Computed values

beta-BaZrF6, (110) face, 15.8 Å thick; BEEF-vdW (remark: doubtful: it includes the strain energy of another functional's geometry); surface energy γ: 0.3 J m⁻²
Mg2Pd5Al (space group Pbam, No. 55), Pb at the Mg position, 1/8 substitution; hybrid DFT (HSE06); substitution energy E_sub: 1.4 eV
Bi2Fe4O9 (space group Pbam); DFT (PBEsol) (remark: not the ground state); mean density of states in a window of roughly ±0.4 eV centred on EF: 0.585 states/eV per atom; spin polarization around the Fermi energy: -61.49 %; largest on-site spin moment: 3.445 μB [experiment: ordered moment 3.73 μB (single crystal, for Fe, 15 K, single-crystal neutron diffraction)]
BaPbFeNbO6 (space group F-43m); CHGNet 0.3.0 (machine-learned potential); highest zone-center phonon frequency of the computed cell: 826.0 1/cm; mixing enthalpy with respect to Fm-3m Ba2FeNbO6 and Fm-3m Pb2FeNbO6: -2.442 meV/atom
Cu2SiS3 (space group Fdd2, No. 43), (010) face, 5.5 Å thick; HSE12s; calculated energy band gap: 1.3 eV [experiment: bulk Cu2SiS3 (Cc): band gap 2.56 eV (powder)]
Al6AsSb5 (space group Cm), Te substituting for Sb (site 4 of 5), 1 in 30; DFT (r2SCAN); a: 18.72 Å; b: 4.332 Å; lattice parameter c: 8.612 Å; average of the 4 shortest interatomic distances from the doping site: 2.755 Å; volume change per atom: 0.186 %
Y2Pt4InGa3 (space group P-4m2, No. 115), neutral vacant Pt site (site 3 of 3), relative to the pure elements, supercell of 30 atoms; hybrid DFT (HSE06) (remark: doubtful: it includes the strain energy of another functional's geometry); formation energy E_f: 2.0 eV
ScPtPdIn (space group F-43m, No. 216), Tl at the In position, 1/8 substitution; hybrid DFT (HSE06); mean density of states in a window of roughly ±0.4 eV centred on EF: 0.382 states/eV per atom
SrScIn, thin (100)-oriented layer, thickness t ≈ 7 Å (ordered-cell indices), Sn substitution at the outermost In sites; TM; calculated energy band gap: 0.0 eV
LaNiCu2 (space group P-1, No. 2); DFT (PBEsol); incompressibility: 98 GPa
ordered Ba0.5Sr0.5F (space group R-3m, No. 166), (11-20) face, 6.6 Å thick; hybrid DFT (HSE06); mean density of states in a window of roughly ±0.2 eV centred on EF: 0.254 states/eV per atom
ordered FeGa0.5Al0.5 (space group Fm-3m, No. 225), neutral Fe antisite on the Al site, 32-atom host supercell; DFT (PBEsol); mean density of states in a window of roughly ±0.4 eV centred on EF: 1.112 states/eV per atom; spin polarization around the Fermi energy: -45.01 %; total magnetization of the cell: 12.59 μB; largest on-site spin moment: 2.217 μB
Mg2CoRhSi (space group Pmc2_1, No. 26); hybrid DFT (HSE06) (remark: doubtful: it includes the strain energy of another functional's geometry); mixing enthalpy with respect to P4/mbm Mg2Co2Si and P4/mbm Mg2Rh2Si: -0.136 meV/atom
Mg3Hf2 (space group R-3m, No. 166), (11-20) face, 9.5 Å thick; MS0; E_vac − EF: 3.4 eV
Ag6NbSbSe6Te2 (space group R3m, No. 160); N12-SX (remark: doubtful: it includes the strain energy of another functional's geometry); mixing enthalpy with respect to R3m Ag3NbSe3Te and R3m Ag3SbSe3Te: -1.441 meV/atom
Ba2ZrSnO6 (space group I4/mmm), H substituting for O, 1 in 18; DFT (r2SCAN); a: 5.922 Å; lattice parameter c: 8.404 Å; average of the 2 shortest interatomic distances from the doping site: 2.195 Å; volume change per atom: 1.943 %
Bi2STeI2 (space group Pm), sheet, 1 layer; r²SCAN+D3(BJ); calculated energy band gap: 1.8 eV
ordered ScTe0.5S0.5 (space group R3m, No. 160); PET-OMAD-S (machine-learned potential); elastic modulus C44: 66.13 GPa; Poisson's ratio (Voigt–Reuss–Hill average): 0.232; polycrystalline longitudinal elastic wave velocity vl: 5.550 km/s; shear sound speed (polycrystalline): 3.277 km/s; Debye temperature from elastic constants: 395.6 K
Ca2PdCuP2 (space group P-6m2), Mg substituting for Ca, 1 in 18; mBEEF; mean density of states in a window of roughly ±0.4 eV centred on EF: 0.190 states/eV per atom
Ti4AlN3 (space group P6_3/mmc, No. 194), As at the Al position, 25% As substitution; optB88-vdW; calculated occupied-unoccupied gap: 0.000 eV
MgHf2C (space group R-3m, No. 166), Si at the C position, 1/13 substitution; hybrid DFT (HSE06); substitution energy E_sub: 2.7 eV
Ba8Ir4Cu3Au (space group R3m, No. 160); DFT (PBEsol); volume: 34 Å³/atom
ThSe2Cl2 (space group C2/m, No. 12); HSE12; calculated energy band gap: 2.2 eV
InAl5P2As4 (space group P3m1, No. 156), neutral vacant In site, relative to the pure elements, supercell of 48 atoms; DFT (r2SCAN); formation energy E_f: 3.0 eV